Calculated properties

Q: What does hybrid DFT (HSE06) give for CdPbCs2Br3Cl3 in R3?
A: The calculated E_gap is 3.19 eV.

Q: What does DFT (r2SCAN) give for BaCo2Al9 in P6/mmm?
A: The electron-phonon resistivity at 300 K is 14.5 μΩ cm.
When it is measured, the resistivity is 16 μΩ cm (hexagonal BaFe2Al9 type, single crystal, along c, 300 K, four-probe resistance).

Task: estimate the hybrid DFT (HSE06) result for the cadmium beryllium telluride CdBe4Te5 in P-4m2.
Answer: calculated minimum direct band gap 2.31 eV

Q: What does r2SCAN, harmonic give for calcium ferrite-type Al2CaO4 in Pnma?
A: The r2SCAN wavenumber of the lowest Γ-point optical phonon (negative when imaginary) is 147 cm⁻¹, the maximum Γ-point phonon frequency ω_max (r²SCAN, no non-analytic term correction) is 794 cm⁻¹, the r2SCAN frequency of the softest primitive-cell-doubling mode (negative when imaginary) is 92 cm⁻¹, the phonon ω_min (r2SCAN, negative if imaginary, else 0) is 0 cm⁻¹, the maximum phonon wavenumber at the r2SCAN level is 812 cm⁻¹ and the centre of gravity of the r²SCAN vibrational density of states is 441 cm⁻¹.

Q: What does r2SCANh give for CdInGaGeN4 in Pc?
A: The mean atomic volume is 13.1 Å³/atom.

Task: estimate the DFT (r2SCAN) result for the silver beryllium aluminum oxide AgBe3AlO5 in P-3m1.
Answer: E_form -2.64 eV atom⁻¹

Q: What does r2SCAN+rVV10 give for SnZn2Cs4GeTe8 in P-1?
A: The E_form is -0.78 eV atom⁻¹.

Q: What does DFT (r2SCAN) give for a (1 1 0)-oriented AlGaHgGeAs4 surface in I-4?
A: The E_surf is 0.63 J m⁻².

Q: What does DFT (r2SCAN) give for Sc4CN3 in Pm-3m?
A: The B0 is 198 GPa.

Q: What does DFT (r2SCAN) give for BiSnPt2HfSc in P-4m2?
A: The shear modulus G is 58 GPa and the tensile modulus is 151 GPa.

Q: What does DFT (r2SCAN) give for the calcium magnesium cobalt hydride CaMgCoH6 in F-43m?
A: The mean atomic volume is 8.2 Å³/atom.

Task: estimate the DFT (r2SCAN) result for Re2W2CN in P-6m2.
Answer: crystallographic density Dx 17.97 g/cm³, energy relative to competing phases 41 meV/atom, atomization energy per atom 7.42 eV atom⁻¹ and DOS at the Fermi level 0.31 per eV per atom

Task: estimate the Eliashberg theory (on r2SCAN's linear response, with PBEsol's spin-orbit correction) result for intermetallic HfNb2Cu in P42/mmc.
Answer: linear specific heat coefficient γel (r2SCAN, incl. any SOC correction) 20.14 mJ/(mol K²), anisotropic Eliashberg Tc (r2SCAN, with any spin-orbit correction) 10.4 K, electron-phonon coupling strength 1.06, superconducting critical temperature Tc (isotropic Migdal–Eliashberg, r2SCAN, with any spin–orbit coupling correction) 9.7 K, relative width of the superconducting gap distribution on the Fermi surface in r2SCAN, with any spin-orbit coupling correction 63 % and defect-free London length λL calculated with r2SCAN, including the spin-orbit correction if any 81 nm

Task: estimate the r2SCAN+rVV10 result for the strontium silver niobium oxide Sr2Ag4Nb3O10 in Cmmm.
Answer: calculated E_gap 0.00 eV

Task: estimate the DFT (r2SCAN) result for a (11-20)-oriented Ta2Hf3Si3B surface in P63/mcm.
Answer: E_surf 2.43 J m⁻²

Task: estimate the ensemble Monte Carlo (on r2SCAN's valleys corrected by HSE06) result for InCdHgAgS4 in I-4 (bands: hse06, direction: fastest, kelvin: 300, field: 100, length: 50).
Answer: electron peak velocity v_peak 1.96 10⁷ cm/s, field E at which electron vd reaches 90% of v_max 29 kV/cm, electric field at peak electron drift velocity 39 kV/cm, relative decrease in electron velocity between the peak-velocity field and twice that field 30 %, electron drift velocity vd at E = 100 kV/cm 1.17 10⁷ cm/s and average electron energy at 100 kV/cm 1.075 eV

Task: estimate the Boltzmann equation in PET-MAD, on a structure that the potential relaxed and DFT didn't result for RuTe2 in P-31m (temperature: 300).
Answer: fractional contribution of the wave-like channel to κph at T = 300 K from the BTE using a machine-learning potential (MLP) 1.97 %, Γ_4ph/Γ_total of heat-carrying modes (300 K, BTE, ML potential) 6.7 %, mean free path above which phonons carry half of the heat at 300 K (Boltzmann transport, machine-learned potential) 38.1 nm, lattice thermal conductivity κa at 300 K (Boltzmann transport, ML potential) 6.55 W/m·K, κph,b (300 K, MLIP + BTE) 6.55 W/m·K and MLIP-based BTE lattice thermal conductivity along c at 300 K 8.08 W/m·K

Task: estimate the the Bethe-Salpeter equation for an X-ray absorption spectrum (on r2SCAN's bands) result for SF7B in Cmc21.
Answer: BSE absorption cross-section at the first S K-edge peak 1.46 Mb

Q: What does Meep, on r2SCAN with the gap of HSE06 give for Ca5Al2Sb6 in Pbam?
A: The extinction ratio of the wire-grid polariser at a wavelength of 365 nm is 57.4 dB and the pass-axis transmittance of the wire grid at 365 nm is 58 %.

Q: What does r2SCAN+U give for the copper mercury oxide CuHg3O4 in C2/c?
A: The calculated minimum direct band gap is 1.45 eV and the calculated Eg (with SOC) is 1.43 eV.

Q: What does r2SCANh, of the electrons alone, at long wavelengths give for Cs7Li4TlTa4O16 in P1?
A: The Δn is 0.020 and the refraction index is 1.700.

Q: What does r2SCAN+rVV10 give for Bi6ZrTe5 in P-3m1?
A: The E_form is -0.34 eV atom⁻¹.

Q: What does r2SCAN+rVV10 give for the barium indium gallium phosphide Ba2In3GaP4 in P3m1?
A: The B0 is 57 GPa.

Task: estimate the r2SCAN0 result for the lutetium zirconium oxide Lu2ZrO5 in Cmc21.
Answer: E_form -3.86 eV atom⁻¹

Task: estimate the r2SCAN+rVV10 result for GeSbTe in P-3m1.
Answer: crystallographic density Dx 6.19 g/cm³, energy relative to competing phases 55 meV/atom, atomization energy per atom 3.14 eV atom⁻¹ and DOS at the Fermi level 0.15 per eV per atom

Task: estimate the DFT (r2SCAN) result for SrRh2B2 in Fddd.
Answer: shear modulus G 63 GPa and tensile modulus 166 GPa

Task: estimate the DFT (PBEsol) result for intermetallic CaAu2 in Imma.
Answer: mean atomic volume 21.8 Å³/atom
As measured, it has a volume of 21.88 Å³/atom (diffraction).

Task: estimate the DFT (r2SCAN) result for the lutetium sulfide LuS2 in Immm.
Answer: E_form -1.87 eV atom⁻¹

Task: estimate the hybrid DFT (HSE06) result for Cs2Hg3SiTe6 in C2/c.
Answer: calculated E_gap 1.60 eV

Task: estimate the r2SCAN+rVV10 result for HgZnS2 in R3m.
Answer: calculated E_gap 0.77 eV

Task: estimate the DFT (r2SCAN) result for GeClF in Pnma.
Answer: crystallographic density Dx 3.26 g/cm³ and energy relative to competing phases 6 meV/atom

Q: What does DFT (r2SCAN) give for Mg2Ti9Co2I5 in P-4m2?
A: The mean atomic volume is 25.9 Å³/atom.